DFT results

| Crystal | Space group | Case | Theory | Remark | Result | lab value |
|---|---|---|---|---|---|---|
| Al2CuRh | #123 | - | r2SCAN | - | mean density of states in a window of roughly ±0.2 eV centred on EF 0.279 states/eV per atom; avg. Fermi velocity vF 7.402 10⁵ m/s | - |
| RuNi3Si2 | P-3m1 | - | PBEsol | - | mean density of states in a window of roughly ±0.2 eV centred on EF 0.593 states/eV per atom | - |
| Ni3PtSiGe3 | #6 | -1.6% [001] uniaxial strain | PBE | - | mean density of states in a window of roughly ±0.2 eV centred on EF 0.316 states/eV per atom; energy difference ΔE with respect to the unstrained lattice 1.535 meV/atom; σ_uniaxial (tensile > 0) -2.101 GPa | - |
| dhcp aluminum | - | - | r2SCAN | - | mean density of states in a window of roughly ±0.2 eV centred on EF 0.361 states/eV per atom | - |
| Cu3HgS4 | #6 | pressure: 4.5 GPa | PBEsol | - | mean density of states in a window of roughly ±0.2 eV centred on EF 0.643 states/eV per atom | - |
| Ru3NbTa2 | #123 | [100]–[001] shear strain: +0.75% | revPBE | - | mean density of states in a window of roughly ±0.2 eV centred on EF 0.741 states/eV per atom | - |
| Ir2TiHfSi4 | #6 | - | SCAN | - | mean density of states in a window of roughly ±0.2 eV centred on EF 0.498 states/eV per atom | - |
| WTi | #65 | - | PBE | - | mean density of states in a window of roughly ±0.2 eV centred on EF 1.406 states/eV per atom; avg. Fermi velocity vF 4.020 10⁵ m/s | - |
| SnHfSe4 | #10 | - | r2SCAN+rVV10 | - | mean density of states in a window of roughly ±0.2 eV centred on EF 0.156 states/eV per atom | - |
| Ge7C | Amm2 | - | r2SCAN | - | mean density of states in a window of roughly ±0.2 eV centred on EF 0.097 states/eV per atom | - |
| MnP-type FeP | Pnma | -3% biaxial strain in the (010) plane, other dimensions held | PBE | doubtful | mean density of states in a window of roughly ±0.2 eV centred on EF 0.328 states/eV per atom; energy difference ΔE with respect to the unstrained lattice 37.52 meV/atom | - |
| Mo2Co | #69 | - | vdW-DF-cx | - | mean density of states in a window of roughly ±0.2 eV centred on EF 0.590 states/eV per atom; avg. Fermi velocity vF 4.863 10⁵ m/s; G_Hill 79.88 GPa; VRH-averaged elastic modulus E 218.8 GPa; polycrystalline Poisson's ratio ν (Hill average) 0.369; polycrystalline longitudinal sound velocity 6.156 km/s | - |
| Hf3P2S3 | #189 | - | revPBE | - | mean density of states in a window of roughly ±0.2 eV centred on EF 0.140 states/eV per atom | - |
| TaVS5 | I4mm | at 2 GPa | PBE | - | mean density of states in a window of roughly ±0.2 eV centred on EF 0.570 states/eV per atom | - |
| Al2PdLi | #225 | - | LDA | - | mean density of states in a window of roughly ±0.2 eV centred on EF 0.221 states/eV per atom; avg. Fermi velocity vF 10.75 10⁵ m/s | - |
| PbIn2 | #225 | with the lattice vectors of Mg2Pb | PBEsol | doubtful | mean density of states in a window of roughly ±0.2 eV centred on EF 0.220 states/eV per atom | - |
| ordered Zr0.2Ti0.8N | #87 | - | AM05 | - | mean density of states in a window of roughly ±0.2 eV centred on EF 0.401 states/eV per atom | - |
| aluminum antimonide (AlSb) | #123 | with the lattice vectors of GaSb | WC | - | mean density of states in a window of roughly ±0.2 eV centred on EF 0.500 states/eV per atom | - |
| NbScSi4 | #22 | - | r2SCAN | - | mean density of states in a window of roughly ±0.2 eV centred on EF 0.326 states/eV per atom | - |
| TaCo2 | Fd-3m | - | LDA | - | mean density of states in a window of roughly ±0.2 eV centred on EF 1.461 states/eV per atom; spin polarization ratio near the Fermi energy -10.14 %; maximum spin magnetic moment on a single atom 0.222 μ_B | - |
| HgSb3 | #221 | - | LDA | doubtful | mean density of states in a window of roughly ±0.2 eV centred on EF 0.719 states/eV per atom; avg. Fermi velocity vF 5.424 10⁵ m/s | - |
| NbCu | R-3m | - | r2SCAN | - | mean density of states in a window of roughly ±0.2 eV centred on EF 0.829 states/eV per atom; avg. Fermi velocity vF 5.652 10⁵ m/s | - |
| rock salt titanium mononitride | #225 | +1.5% [111] uniaxial strain | PBE | - | mean density of states in a window of roughly ±0.2 eV centred on EF 0.431 states/eV per atom; avg. Fermi velocity vF 6.904 10⁵ m/s; energy difference ΔE with respect to the unstrained lattice 2.563 meV/atom; σ_uniaxial (tensile > 0) 5.932 GPa | - |
| ZrCo2Si2 | #139 | (001) plane strained biaxially by -2% | r2SCAN | - | mean density of states in a window of roughly ±0.2 eV centred on EF 0.403 states/eV per atom | - |
| ordered W0.5Mo0.5Co3 | #187 | - | PBE | - | mean density of states in a window of roughly ±0.2 eV centred on EF 0.704 states/eV per atom; spin polarization ratio near the Fermi energy -14.65 %; maximum spin magnetic moment on a single atom 0.386 μ_B | - |
| Sr2CuCBr | #123 | - | PBE | - | mean density of states in a window of roughly ±0.2 eV centred on EF 0.303 states/eV per atom | - |
| SnHfS2Te2 | #156 | (0001) plane strained biaxially by +1% | PBE+D3(BJ) | - | mean density of states in a window of roughly ±0.2 eV centred on EF 0.262 states/eV per atom; energy difference ΔE with respect to the unstrained lattice 1.379 meV/atom; half-trace of the in-plane stress tensor (compression negative) 0.977 GPa | - |
| W6TaTi | #47 | (001) plane strained biaxially by +0.8% | PBEsol | - | mean density of states in a window of roughly ±0.2 eV centred on EF 0.500 states/eV per atom; energy difference ΔE with respect to the unstrained lattice 2.837 meV/atom; half-trace of the in-plane stress tensor (compression negative) 3.845 GPa | - |
| fluorite hafnium dihydride | - | - | WC | - | mean density of states in a window of roughly ±0.2 eV centred on EF 0.416 states/eV per atom; avg. Fermi velocity vF 2.804 10⁵ m/s | - |
| D03 triiron silicide | - | - | r2SCAN | - | mean density of states in a window of roughly ±0.2 eV centred on EF 0.664 states/eV per atom; avg. Fermi velocity vF 4.263 10⁵ m/s; spin polarization ratio near the Fermi energy -29.85 %; maximum spin magnetic moment on a single atom 2.606 μ_B | ordered moment = 2.4 μB (for Fe) |
| Zr2CN | #123 | - | r2SCAN | - | mean density of states in a window of roughly ±0.2 eV centred on EF 0.237 states/eV per atom; avg. Fermi velocity vF 8.479 10⁵ m/s | - |
| PtNiRu2 | C2/m | on the lattice of PtNiCu2 | WC | - | mean density of states in a window of roughly ±0.2 eV centred on EF 1.238 states/eV per atom; avg. Fermi velocity vF 3.442 10⁵ m/s | - |